Experimentally, AgAlO2 (P63/mmc) at ambient pressure has a volume of 11.09 Å³/atom (diffraction). Calculations on AgAlO2 (R3m, no. 160) (under 3 GPa pressure) with LDA yield a volume per atom of 10 Å³ per atom.